1. 2H-WSSe (space group P6₃mc), 2D form, 2 layers: PBE (remark: doubtful) electron affinity 4.53 eV
2. monoclinic Mg₂WMoO₈ (space group C2): PBE mean separation ⟨d⟩ between magnesium and its 8 closest neighbors 2.384 Å
3. rhombohedral In₂PSb (space group R3m), Te at the Sb position, 1 in 7: PBE DOS near EF (about ±0.4 eV) 0.118 states/eV per atom
4. orthorhombic TiRe(010) surface (space group Cmmm), 9.1 Å film: PBE average nearest-neighbor distance ⟨dNN⟩ 2.640 Å, film thickness measured between the outermost atomic centers 7.019 Å, shortest interatomic distance 2.615 Å
5. tetragonal VMnP(100) surface (space group P4/nmm), 6.9 Å film: PBE (remark: doubtful) γ_surf 2.10 J/m2
6. trigonal Ga₄Te₂SeS (space group P3m1), Cl at the S position, 1 in 4: PBE+D3(BJ) (remark: doubtful: the moment doesn't fit the electron count, so bands are partly filled on this k-mesh) total spin moment per cell 0.653 Bohr magnetons, maximum site-projected spin moment 0.047 Bohr magnetons
7. triclinic HfTi₂Si₃O₁₂ (space group P1): r²SCAN0 theoretical E_gap 7.03 eV
8. rhombohedral SnGe₃(112̄0) surface (space group R3m), 4.2 Å film, hydrogen-capped: PBEsol IP 4.90 eV
9. TiSn3O8 (space group C222): PBE mean separation ⟨d⟩ between titanium and its 6 closest neighbors 1.992 Å
10. tetragonal CaYAsS (space group P4/mmm): SevenNet-l3i5 (machine-learned potential) frequency of the lowest Γ-point optical mode (negative values denote imaginary frequencies) 94.27 1/cm
11. zinc-blende GaP (space group F-43m), (110) surface, 9.6 Å film: PBEsol electron affinity 4.46 eV; vs experimental value: electron affinity = 3.45 eV (single crystal, (110) face, cleaved surface, approximate preliminary value, photoemission)
12. cassiterite (tin(IV) oxide): PBE+D3(BJ) theoretical minimum direct band gap 0.455 eV; vs experimental value: band gap = 3.6 eV (n-type)
13. rhombohedral diantimony tritelluride (Sb₂Te₃) (space group R3̄m), 2D form, 2 layers: PET-OMat-S+D3(BJ) (machine-learned potential) energy of cleavage 0.38 J/m2
14. orthorhombic HfSnO₄ (space group Cmmm): PBE V/N 12.7 A^3/atom
15. B20 nickel monosilicide(001) surface, 8.9 Å film: r2SCAN γ_surf 0.92 J/m2
16. trigonal TiSnS₄ (space group P3̄m1), neutral Sn vacancy defect, 24-atom cell, from the pure elements: PBE+D3(BJ) energy of formation 3.40 eV
17. monoclinic Hf₃C₂N (space group C2/m), Ta at the Hf position (site 1 of 2), 1 in 15: PBE DOS near EF (about ±0.4 eV) 0.202 states/eV per atom
18. SnSSe (space group P63mc): MS2 theoretical E_gap 1.10 eV; vs experimental value: SnSSe (alloy, P-3m1): band gap = 1.59 eV (nanostructure, diffuse reflectance)
19. ScTaO4 (space group C2/c): LDA heat of formation -3.76 eV atom⁻¹
20. Nb2C (space group Pnma), N substituting for C, 1 in 8: r2SCAN lattice parameter a 10.95 Å, b lattice parameter 3.087 Å, cell length c 4.964 Å, average distance from the dopant site to its 6 nearest neighbors 2.186 Å, lattice volume change on a per-atom basis -0.555 %
21. monoclinic Pb₃ZrTi₂O₉ (space group Cm), F at the O position (site 3 of 6), 1 in 18: LDA substitution energy -0.10 eV
22. Sn₃SSe₅, 2D form: r2SCAN (remark: doubtful) electron affinity 5.15 eV
23. α-MoSi2 (space group I4/mmm): PBEsol DOS near EF (about ±0.2 eV) 0.087 states/eV per atom
24. rock-salt HfN (space group Fm-3m), (001) surface, 6.7 Å film: PBE (remark: doubtful: it includes the strain energy of another functional's geometry) γ_surf 1.43 J/m2